Simulation summary

| compound | space group | system | experiment | method | remark | result |
|---|---|---|---|---|---|---|
| monoclinic WSTe | Cm | 2D slab, 1 ML | - | PBE+D3(BJ) | doubtful | ionization potential 5.20 eV |
| PtCuAl4 | I422 | (100) surface, 9.2 Å film | - | PBE | - | work function 4.16 eV |
| hexagonal ScGa3C3 | P63/mmc | V_Ga⁰ defect (4-fold site), cell size N_atoms = 56 | - | r²SCAN | - | calculated widest gap near the Fermi level 0.677 eV; calculated gap between filled and empty levels 0.000 eV |
| rhombohedral InGaS3 (10-10) | R32 | slab thickness = 3.7 Å | - | SevenNet-l3i5+D3(BJ) (machine-learned potential) | - | surface energy 0.23 J/m² |
| CrB-type calcium monosilicide | Cmcm | O_i⁰ defect, cell size N_atoms = 32 | - | MS2 | - | density of states within about 0.4 eV of the Fermi level 0.328 states/eV per atom |
| θ-Al2O3 | C2/m | (001) surface, 16.4 Å film | Al2O3 (phase not stated): electron affinity 1 eV | PBEsol | - | electron affinity 3.85 eV |
| monoclinic HfTaSn2S8 | P2/m | - | - | PBE+D3(BJ) | - | volume 21.8 Å³ per atom |
| ordered Hf0.5Zr0.5STe0.25Se0.75 | - | 2D slab | - | PET-MAD-S 1.6 (machine-learned potential) | - | formation energy -1.61 eV per atom |
| rhombohedral ordered Sc0.8Al0.2N | R-3m | Zr_Sc defect (site 1 of 2), 8.33% Zr-doped | - | PBE | - | calculated gap between filled and empty levels 0.000 eV |
| PdNiGeSi | Pmc21 | - | - | PET-OMat-S (machine-learned potential) | - | bulk modulus 138 GPa |
| tetragonal NdPd2Si2 | I4/mmm | +1.6% biaxial strain in the (001) plane | unstrained NdPd2Si2 (I4/mmm): a = 4.203, c = 9.891 Å (powder, diffraction) | PBEsol | - | lattice constant a 4.203 Å; lattice constant c 9.884 Å |
| SrSnP | - | slab cut parallel to the (100) plane, ca. 9 Å thick, in the ordered crystal's own setting, outermost Sn sites occupied by Sb | - | PBEsol | - | work function 3.68 eV |